Calculated properties

rhombohedral AlGaNAs (space group R3m, #160) was studied in DFT-r2SCAN, where its lattice parameter a equals 3.590 Å, its lattice parameter c equals 17.82 Å, its density equals 4.647 g/cm^3, its nearest-neighbor distance averaged over all atoms equals 2.058 Å, its shortest Al–X distance (X in the first shell) equals 1.871 Å and its longest center-to-vertex distance in the Al coordination polyhedron equals 1.871 Å.

Ti (space group P6/mmm) (-0.8% biaxial strain in the (11-20) plane) was studied in DFT (LDA), where its lattice parameter a equals 4.432 Å, its lattice parameter c equals 2.748 Å, its density equals 5.063 g/cm^3, its nearest-neighbor distance averaged over all atoms equals 2.610 Å, its shortest Ti–X distance (X in the first shell) equals 2.540 Å and its longest center-to-vertex distance in the Ti coordination polyhedron equals 2.919 Å. As measured, unstrained Ti (P63/mmc) has a density of 4.5 g/cm³ (wire). As measured, unstrained Ti (ω, P6/mmm) has a = 4.63, c = 2.81 Å.

Within DFT-PBE, hexagonal ZnMgSe2 (space group P63mc, #186) is found to have a lattice parameter a of 4.148 Å, a lattice parameter c of 13.56 Å, a density of 4.071 g/cm^3 and a nearest-neighbor distance averaged over all atoms of 2.512 Å.

Within DFT-PBEsol, orthorhombic Ti2ScKO6 (space group Pmm2, #25) is found to have a lattice parameter a of 3.423 Å, a unit-cell edge length b of 7.475 Å, a lattice parameter c of 4.808 Å, a density of 3.722 g/cm^3 and a nearest-neighbor distance averaged over all atoms of 1.947 Å.

NbMoO5 (space group Amm2) (at 4 GPa) was studied in DFT-PBE, where its lattice parameter a equals 3.801 Å, its unit-cell edge length b equals 3.833 Å, its lattice parameter c equals 12.94 Å, its density equals 4.737 g/cm^3, its nearest-neighbor distance averaged over all atoms equals 1.897 Å and its shortest O–X distance (X in the first shell) equals 1.815 Å.

trigonal Nb3WSe7Te (space group P3m1, #156) (-1.5% equibiaxial strain in (0001)) was studied in r2SCAN+D3(BJ), where its lattice parameter a equals 3.389 Å, its lattice parameter c equals 26.27 Å, its density equals 7.262 g/cm^3, its nearest-neighbor distance averaged over all atoms equals 2.586 Å, its shortest Nb–X distance (X in the first shell) equals 2.558 Å and its longest center-to-vertex distance in the Nb coordination polyhedron equals 2.775 Å.

Within rev-vdW-DF2, tetragonal GeSnS2 (space group P4mm, #99) (pressurized to 4 GPa) is found to have a lattice parameter a of 4.665 Å, a lattice parameter c of 3.824 Å, a density of 5.097 g/cm^3, a nearest-neighbor distance averaged over all atoms of 2.587 Å, a shortest S–X distance (X in the first shell) of 2.546 Å and a longest center-to-vertex distance in the S coordination polyhedron of 2.709 Å.

Within DFT-r2SCAN, tetragonal HfTi2CN2 (space group I4/mmm, #139) (uniaxial strain ε = -1.5% along [001]) is found to have a lattice parameter a of 3.133 Å, a lattice parameter c of 12.80 Å, a density of 8.310 g/cm^3, a nearest-neighbor distance averaged over all atoms of 2.089 Å, a shortest Ti–X distance (X in the first shell) of 2.045 Å and a longest center-to-vertex distance in the Ti coordination polyhedron of 2.215 Å.

Within DFT-r2SCAN, rhombohedral Ni3TeO6 (space group R3, #146) (FM ordering) is found to have a lattice parameter a of 5.105 Å, a lattice parameter c of 13.75 Å, a density of 6.416 g/cm^3 and a nearest-neighbor distance averaged over all atoms of 1.968 Å. Measurements on Ni3TeO6 (trigonal (rhombohedral lattice), corundum-related, R3) find a = 5.11, c = 13.74 Å (300 K, hexagonal setting, X-ray diffraction).

Within DFT-PBE, monoclinic WO3 (space group P21/c) is found to have a lattice parameter a of 7.738 Å, a unit-cell edge length b of 7.553 Å, a lattice parameter c of 7.859 Å, a density of 6.705 g/cm^3, a nearest-neighbor distance averaged over all atoms of 1.819 Å and a β (conventional cell) of 90.01 °. As measured, it has a = 7.297, b = 7.528, c = 7.68 Å (monoclinic, powder, P21/n setting, XRD Rietveld refinement, on the paper's own axes) and a density of 7.16 g/cm³ (specific gravity).

Within DFT-PBEsol, orthorhombic Si3CGe2 (space group Imm2, #44) (+4.5% equibiaxial strain in (001)) is found to have a lattice parameter a of 3.761 Å, a unit-cell edge length b of 11.43 Å, a lattice parameter c of 4.962 Å, a density of 3.760 g/cm^3, a nearest-neighbor distance averaged over all atoms of 2.106 Å and a shortest C–X distance (X in the first shell) of 1.920 Å.

Within DFT-PBEsol, trigonal SnFe6Ge2Si3 (space group P3m1, #156) is found to have a lattice parameter a of 4.993 Å, a lattice parameter c of 7.596 Å, a density of 6.918 g/cm^3 and a nearest-neighbor distance averaged over all atoms of 2.389 Å.